Within DFT-LDA, MgCd<sub>2</sub>HgS<sub>4</sub> in I-42m (-0.8% strain applied along the [100] axis) is found to have a mean atomic volume of 23.7 Å3/atom.
Within SevenNet-0 (machine-learned potential), V<sub>4</sub>WC<sub>4</sub>N in R-3m is found to have a mean atomic volume of 9.3 Å3/atom.
Within SevenNet-l3i5 (machine-learned potential), Ag<sub>2</sub>O in Imma is found to have a mean atomic volume of 17.3 Å3/atom. Experimentally, Ag2O (Pn-3m) has a volume of 17.50 Å³/atom (diffraction).
Within DFT (PBEsol), Cs2TaOBr5 in I4mm (at 1.5 GPa) is found to have a mean atomic volume of 30.1 Å3/atom.
Ta2Co2Al in P4/mbm was studied in MACE-MPA-0 (machine-learned potential), where its mean atomic volume equals 14.3 Å3/atom.
Sn<sub>3</sub>HgZn<sub>3</sub>S<sub>7</sub> in R3m was studied in DFT (PBEsol), where its mean atomic volume equals 24.9 Å3/atom.
YSc<sub>2</sub>As<sub>3</sub> in I4/mmm was studied in DFT (r2SCAN), where its mean atomic volume equals 22.1 Å3/atom.
Within hybrid DFT (HSE06), SrScO<sub>3</sub> in Pm-3m is found to have a mean atomic volume of 13.8 Å3/atom.
CrSi2-type WAl<sub>2</sub> was studied in WC, where its mean atomic volume equals 15.3 Å3/atom.
In<sub>2</sub>Al<sub>2</sub>PAs<sub>3</sub> in Cmm2 (-1.5% equibiaxial strain in (001)) was studied in mBEEF, where its mean atomic volume equals 24.4 Å3/atom.
Mn<sub>3</sub>N<sub>2</sub> in I4/mmm was studied in DFT (PBEsol) (remark: not the ground state), where its mean atomic volume equals 9.3 Å3/atom.
Within DFT (r2SCAN), PtNi3Cu2 in P-3m1 is found to have a mean atomic volume of 11.7 Å3/atom.